Calculated properties

Li2TaNbO6 (R3)
functional: HSEsol
computed E_gap: 4.93 eV

In2SeS (P3m1)
functional: r²SCAN+D3(BJ)
computed E_gap: 0.91 eV

tetragonal Ti3Nb2N5 (1 1 0) surface (I4/mmm, No. 139), 8.6 Å film
functional: GGA-PBEsol
computed E_gap: 0.00 eV

Ti, (0001)-cut slab, about 9 Å thick, with Ta for the outermost Ti
functional: r²SCAN
computed E_gap: 0.00 eV

B2AsSb (R3m), (11-20) surface, 7.0 Å film
functional: DFT-LDA
computed E_gap: 0.24 eV

chalcopyrite Ga2PAs (1 1 0) surface (I-42d, No. 122), 5.9 Å film
functional: r²SCAN
computed E_gap: 0.49 eV
experimental value: bulk Ga2PAs (alloy, F-43m): band gap = 2.0 eV (300 K)

tetragonal Zr2PbSiO8 (I-4m2, No. 119)
functional: mBJ
computed E_gap: 3.38 eV

hexagonal SrLiSn (P6_3/mmc, No. 194)
functional: GGA-PBE
computed E_gap: 0.00 eV

tetragonal Hf2CN (P4/mmm, No. 123)
functional: GGA-PBEsol
computed E_gap: 0.00 eV

FeTeS (Pmn21)
functional: HSE
computed E_gap: 1.37 eV

tetragonal CsRbSe (1 0 0) surface (P4/nmm, No. 129), 8.6 Å film
functional: GGA-PBEsol
computed E_gap: 1.49 eV

orthorhombic Y3SbAs2 (Immm, No. 71)
functional: GGA-PBE
computed E_gap: 0.00 eV